Calculated properties

GaAl4N2As3 (space group R3m) | DFT-PBEsol | volume 17.6 Å³ per atom
Ca4HgSe5 (space group R-3m) | DFT-r2SCAN | volume 25.8 Å³ per atom
ordered HfTe0.25Se0.75 (space group C2) | DFT-r2SCAN | volume 20.3 Å³ per atom
C3H5N9 (space group P-1) | rVV10 | volume 9.7 Å³ per atom; vs observed: volume = 9.92 Å³/atom (150 K, diffraction)
Sc3Y2Ga2N7 (space group R3m) | DFT-r2SCAN | volume 11.8 Å³ per atom
Cd4SnSTe4 (space group R-3m) | DFT-r2SCAN | volume 27.2 Å³ per atom
CaPd5AlGa (space group Cmmm) | PET-OMAD-S (machine-learned potential) | volume 15.4 Å³ per atom
GaAl2BP4 (space group Imm2) | DFT-PBEsol | volume 18.0 Å³ per atom
YPd2Mg3 (space group P6/mmm) | DFT-r2SCAN | volume 20.0 Å³ per atom
NaHoO2 (space group C2/m), P2/m order with 50% unlike pairs | PET-OMat-S (machine-learned potential) | volume 14.0 Å³ per atom
NbRh5 (space group Cmmm), biaxial ε_∥ = -1.6%, (010) plane | DFT-PBEsol | volume 13.8 Å³ per atom
SrNiCuAu (space group Pm), +0.5% biaxial strain in the (100) plane | DFT-PBEsol | volume 20.5 Å³ per atom